| formula | space group | system | measured | functional | remark | result |
|---|---|---|---|---|---|---|
| Bi1 Mo1 N3 | Cmcm, no. 63 | - | - | HISS | - | lowest ω_opt(Γ) (< 0 if imaginary) -56.31 1/cm |
| Ag4 Ge1 S5 Se1 Si1 | Cm, no. 8 | - | - | AM05 | doubtful: it includes the strain energy of another functional's geometry | ΔH_mix relative to Ag4SiGeSe6 (Cm) and Ag4SiGeS6 (Cm) -5.952 meV atom⁻¹ |
| La3Zn2Si | P4/mmm | - | - | SG4 | - | DOS within ~0.2 eV of EF 0.949 states/eV per atom |
| Al1 In1 Pd2 Pt2 Ti2 | P-4m2, no. 115 | - | - | hybrid DFT (HSE06) | - | average volume per atom 16 Å3/atom |
| As4 Mg1 | P2_1/c, no. 14 | - | As4 Mg1 (P41212): formation enthalpy -126 kJ/mol (298 K) | hybrid DFT (HSE06) | - | E_f -0.3 eV atom⁻¹ |
| Cl2 Li5 N1 | R-3m, no. 166 | - | - | vdW-DF3-opt2 | - | E_f -1.3 eV atom⁻¹ |
| Ba1 P1 | C2/m, no. 12 | - | - | DFT (r2SCAN) | - | cell parameter a 11.15 angstrom; cell parameter along the b axis 4.500 angstrom; lattice parameter c 5.007 angstrom; density ρ 4.497 g/cm3; mean nearest-neighbour distance 2.721 angstrom; lattice angle β of the conventional cell 98.47 ° |
| Br1 P1 Se1 | R3m, no. 160 | - | - | PET-OMat-S+D3(BJ) (machine-learned potential) | without LO-TO splitting | maximum zone-center phonon frequency (no LO-TO splitting) 370 1/cm |
| RhPdZnGa | F-43m | - | - | hybrid DFT (HSE06) | - | calculated band gap 0.0 eV |
| Hf1 O6 Pb2 Zr1 | P1, no. 1 | - | - | DFT (r2SCAN) | - | direction-averaged hole mass mh (harmonic mean) 0.792 mₑ; highest Gamma-point phonon wavenumber of the calculated cell 781.9 1/cm |
| Ca2 Ir1 Ni1 O6 | I4/m, no. 87 | - | - | hybrid DFT (HSE06) | doubtful: the run may have ended in a false, metastable or unconverged electronic or spin state | net magnetization 0.3 μ_B/atom |
| Mg1 S2 | Pa-3, no. 205 | +2% biaxial strain in the (001) plane, other dimensions held | - | DFT (PBEsol) | - | E_strained − E_unstrained 6.868 meV atom⁻¹; average in-plane normal stress (+ tensile, − compressive) 2.855 GPa |
| GaBN2 | P-4m2 | - | - | PET-OMAD-S (machine-learned potential) | - | average volume per atom 8 Å3/atom |
| rhombohedral AlF3 | - | - | bulk modulus 53.06 GPa (powder, 295 K, diamond-anvil X-ray diffraction) | DFT (PBEsol) | - | K0 41 GPa |
| CaRh3GaGe | P-6m2 | - | - | DFT (PBEsol) | - | C33 284.4 GPa; C44 85.86 GPa; Drude plasma energy ħω_p averaged over directions 5.509 eV; ab-plane unscreened plasma frequency 2.993 eV; Drude ħω_p (c-axis component) 8.552 eV; mean ρ0 × λ over crystal directions 11.64 10⁻¹⁶ Ω m² |
| Cs3 O2 S2 Ta1 | Imm2, no. 44 | - | - | r2SCAN+D3(BJ) | - | lowest ω_opt(Γ) (< 0 if imaginary) -72.18 1/cm; mean high-frequency relative permittivity 2.991; n_avg (long-wavelength limit, mean over directions) 1.729 |